Simulation summary

According to HSE06, as a correction to r²SCAN+rVV10, a Sn₃SbI₅Cl₄(001) slab in P1̄ has a HSE06 ionization potential of 6.38 eV. At the HSE06, as a correction to r²SCAN+rVV10 level, the (001) surface of ZnAu2O4 in I41/amd shows a HSE06 ionization potential of 8.22 eV and a HSE06 electron affinity of the most stable surface of 5.63 eV. According to HSE06, as a correction to r²SCAN+rVV10, a CsMgSiTe₃(001) slab in C2/m (remark: edges about 2.4 eV deeper on a face of like energy) has a HSE06 ionization potential of 2.07 eV and a HSE06 electron affinity of the most stable surface of -0.52 eV. According to HSE06, as a correction to r²SCAN+rVV10, the (001) surface of Rb4AsBr3 in P21 (remark: from the mean of two faces 0.6 eV apart; about 0.4 eV more on a face of like energy) has a HSE06 ionization potential of 2.46 eV and an EA (HSE06) of 1.13 eV. At the HSE06, as a correction to r²SCAN+U+rVV10 level, a Ni₄MnRe₂As₄TeO₂₆(001) slab in P1̄ shows a HSE06 ionization potential of 9.90 eV and a HSE06 electron affinity of the most stable surface of 6.11 eV. At the HSE06, as a correction to r²SCAN+rVV10 level, a CsRbLiGaAs₂(001) slab in C2/m shows a HSE06 ionization potential of 1.65 eV and a HSE06 electron affinity of the most stable surface of -0.06 eV. At the HSE06, as a correction to r²SCAN+U+rVV10 level, a PbTi₂Si₂O(PO₄)₆(21̄1̄6) slab in R3̄ (remark: a learned potential puts a cut that couldn't be used 0.23 J/m² lower) shows a HSE06 ionization potential of 10.13 eV and a HSE06 electron affinity of the most stable surface of 5.83 eV. According to HSE06, as a correction to r²SCAN+rVV10, the (0001) surface of Li2SnF6 in P-31m (against: Si) has a HSE06 ionization potential of 11.66 eV and an EA (HSE06) of 3.94 eV. According to HSE06, as a correction to r²SCAN+rVV10, a rock-salt MnTe(100) slab (remark: about 0.5 eV more on a face of like energy; a learned potential puts a cut that couldn't be used 0.05 J/m² lower) has a HSE06 ionization potential of 4.56 eV and an EA (HSE06) of 3.63 eV. In the lab, MnTe (P63mc) shows an ionisation energy of 5 eV (film, UPS work function plus XPS valence-band maximum). At the HSE06, as a correction to r²SCAN+U+rVV10 level, a W₃Re₂O₁₆(001) slab in C2 shows a HSE06 ionization potential of 9.58 eV and a HSE06 electron affinity of the most stable surface of 5.94 eV. At the HSE06, as a correction to r²SCAN level, the (111) surface of Ca2HfO4 in Pbam shows a HSE06 ionization potential of 5.93 eV and an EA (HSE06) of 0.46 eV. According to HSE06, as a correction to r²SCAN+rVV10, the (11-20) surface of Mg3ZnTe4 in P3m1 has a HSE06 ionization potential of 5.55 eV and an EA (HSE06) of 4.42 eV. According to HSE06, as a correction to r²SCAN+rVV10, the (010) surface of PbNb2Mo4S12 in Pnnm (against: TiO2) has a HSE06 ionization potential of 4.78 eV and an EA (HSE06) of 3.41 eV. At the HSE06, as a correction to r²SCAN+rVV10 level, the (001) surface of KBeAs in P4/nmm shows a HSE06 ionization potential of 1.16 eV and a HSE06 electron affinity of the most stable surface of -0.54 eV. At the HSE06, as a correction to r²SCAN+rVV10 level, a BaCu₂TiS₄(010) slab in Pbcm shows a HSE06 ionization potential of 4.86 eV and a HSE06 electron affinity of the most stable surface of 2.45 eV. According to HSE06, as a correction to r²SCAN+rVV10, an AlSe(0001) slab in P6₃/mmc has a HSE06 ionization potential of 5.60 eV and a HSE06 electron affinity of the most stable surface of 3.98 eV.